DFT results

monoclinic BaIrO3 (space group C2/m) / r²SCAN (remark: the magnetic order is undecided) / net moment: 0.00 μB/atom; vs lab value: net moment = 0.006 μB/atom (a weak ferromagnet's, saturated only at 20 T, at 5 K)
SrO₂ (space group Pna2₁, No. 33) / rev-vdW-DF2 / volume: 14.8 Å³/atom; vs lab value: SrO2 (I4/mmm): volume = 13.76 Å³/atom (diffraction)
Ba₉Cd₄Sb₈Te (space group Pmc2₁, No. 26) / r²SCAN+rVV10 / volume: 37.2 Å³/atom
NiWSe₂Cl₂ (space group P3m1, No. 156), temperature: 300 / Boltzmann equation in r²SCAN+rVV10 (remark: without scattering by spins) / mean lattice thermal conductivity at 300 K by the Boltzmann equation in r2SCAN: 22.92 W/(m K) / lattice thermal conductivity in its worst direction at 300 K by the Boltzmann equation in r2SCAN: 0.53 W/(m K) / ratio of the lattice thermal conductivity in r2SCAN with dispersion forces at 300 K in the best direction to that in the worst: 63.8
Ca₃Mg₆Ge₂Si₃ (space group P6₃/m, No. 176) / r²SCAN / volume: 21.8 Å³/atom
Ag2CuTaS4 (space group Pmn21) / r²SCAN+rVV10 / energy of formation: -0.57 eV/atom
half-Heusler ZrCoSb (space group F4̄3m, No. 216) / r²SCAN, Reuss's bound at 300 K / Reuss bulk modulus at 300 K by r2SCAN: 141.6 GPa; vs lab value: bulk modulus = 135 GPa
orthorhombic W₂C / r²SCAN / shear modulus: 176 GPa / Young's modulus: 453 GPa; vs lab value: W2C (L'3 type, hexagonal, P63/mmc): Young's modulus = 419.72 GPa
Zn₇O₆S (space group P2₁, No. 4) / r²SCAN / density: 5.48 g/cm³ / energy above competing phases: 32 meV/atom / cohesive energy: 3.68 eV/atom
CsCuO₂ (space group R3̄, No. 148) / r²SCAN+U / density: 4.84 g/cm³ / energy above competing phases: 247 meV/atom
K₃Na₂CuP₁₈ (space group P1, No. 1), temperature: 300 / Boltzmann equation in PET-MAD, on a structure that the potential relaxed and DFT didn't / share of the lattice thermal conductivity that is tunnelling between modes at 300 K by the Boltzmann equation in a learned potential: 56.89 % / share of the heat-carrying phonons' scattering that is by four-phonon collisions at 300 K by the Boltzmann equation in a learned potential: 14.5 % / free path beyond which half of the heat is carried at 300 K by the Boltzmann equation in a learned potential: 3.5 nm / lattice thermal conductivity along a at 300 K by the Boltzmann equation in a learned potential: 0.36 W/(m K) / lattice thermal conductivity along b at 300 K by the Boltzmann equation in a learned potential: 0.27 W/(m K) / lattice thermal conductivity along c at 300 K by the Boltzmann equation in a learned potential: 0.25 W/(m K)
V13O16 (space group I-43m) / r²SCAN / volume: 10.2 Å³/atom
BeSiSb2 (space group I-42d), start: r²SCAN / G0W0@r²SCAN / least direct gap by G0W0 from r2SCAN: 1.53 eV / excess of the least direct gap over the band gap by G0W0 from r2SCAN: 0.40 eV
HgCdTe₂ (space group I4̄2d, No. 122), start: r²SCAN / GW (G0W0@r²SCAN) / computed band gap: 0.65 eV
Ti₂B₂C (space group Cmcm, No. 63) / r²SCAN / shear modulus: 233 GPa / Young's modulus: 540 GPa
Th3PoO8 (space group R-3m) / HSE06 / energy of formation: -3.22 eV/atom
LaRuRh₂Si₂ (space group Imma, No. 74) / LDA / density: 8.79 g/cm³ / energy above competing phases: 14 meV/atom / states at Fermi level: 0.35 per eV per atom
Pb₂ScSbO₆ (space group R3, No. 146), gap: HSE06, wavelength: 197, period: 102, width: 31, height: 153 / Meep, on r²SCAN with the gap of HSE06 / wire-grid extinction ratio at 197 nm: 43.5 dB / wire-grid transmittance at 197 nm: 26 %
Mo₂SiSe₂S₄ (space group P2₁/c, No. 14) / HSE06 / computed least direct gap: 2.00 eV
Ge₃Te₂Se (space group P3m1, No. 156) / r²SCANh / volume: 26.8 Å³/atom
Li2BaY2Sc2Te6 (space group R-3m) / r²SCAN / volume: 28.3 Å³/atom
PtInTaO₆ (space group P4₂nm, No. 102) / r²SCAN / electronic permittivity by r2SCAN: 6.04
Sc₅Hf₃N₈ (space group R3̄m, No. 166) / r²SCAN / energy of formation: -2.15 eV/atom
SmNiZn₂ (space group Cmcm, No. 63) / r²SCAN / phonon-limited resistivity at 300 K along the best direction: 21.58 μΩ cm
BaPd2O3 (space group I41/amd) / r²SCAN / energy of formation: -1.41 eV/atom
Ba₂Sr₄Ge₃N₄ (space group Ccce, No. 68) / r²SCAN / net moment: 0.00 μB/atom
CdRe₂O₈ (space group P3̄m1, No. 164) / HSE06 / complexity factor of the holes in HSE06: 6.9 / hole mass in HSE06, in the lightest direction: 3.24 mₑ / hole mass in HSE06, in the heaviest direction: 5.55 mₑ / least vertical distance from the holes' band to the next, near its edge, in HSE06: 0.00 eV / assured complexity factor of the holes in HSE06: 3.6 / assured density-of-states mass of the holes in HSE06: 7.30 mₑ
Ba₂FeScO₆ (space group P6₃mc, No. 186) / r²SCAN+U / volume: 13.8 Å³/atom
Ta₉MnFe₁₀Sb₁₀ (space group Pmm2, No. 25) / r²SCAN (remark: the magnetic order is undecided) / largest atomic moment: 3.11 μB / magnetisation: 0.05 T / size of the spin polarisation at Fermi level: 94 % / lead of parallel spins over the best other order: -73 meV per magnetic atom
ThOBr₂ (space group R3m, No. 160), temperature: 300 / r²SCAN+rVV10 / lattice thermal conductivity along c at 300 K by the Boltzmann equation in r2SCAN: 1.54 W/(m K)
La2NiOs3 (space group R-3m) / fully quasi-harmonic phonons in HSE06 (with r²SCAN's k-mesh correction) / mean linear thermal expansion at 300 K in the full quasi-harmonic approximation by HSE06: 9.2 10⁻⁶/K
Ca₂Bi₂TiTa₂O₁₂ (space group Pc, No. 7) / r²SCAN / density: 7.55 g/cm³ / energy above competing phases: 0 meV/atom / cohesive energy: 6.17 eV/atom